{"formula": "IrSeCl", "sg": "P63mc", "xc": "r2SCAN+rVV10", "V/N [Å3/atom]": 21.0}
{"formula": "BaCs2O7P2", "sg": "#166", "xc": "HSE06", "V/N [Å3/atom]": 19.9, "experiment": "BaCs2O7P2 (P21/c): volume = 18.54 Å³/atom (296 K, diffraction)"}